Calculated properties

We ran PBE+D3(BJ) on rhombohedral Sb2Se3 and found that its lattice constant a is 4.027 angstrom, its c lattice constant is 28.04 angstrom, its theoretical density is 6.079 g/cm^3, its avg. NN distance rNN is 2.837 angstrom and its mean interlayer d-spacing is 9.347 angstrom. When Sb2Se3 (R-3m) is measured, a = 4.02 Å (film, 15 nm, RHEED). When Sb2Se3 (orthorhombic, Pnma) is measured, the density is 5.81 g/cm³ (298 K).

When the Cd_Al defect (site 2 of 3) in ordered BeAl1.5Ga0.5O4 (Pm) (1 in every 9 substituted) is calculated with RPBE, the total spin magnetic moment of the cell is 0.996 μ_B and the maximum local spin moment is 0.463 μ_B.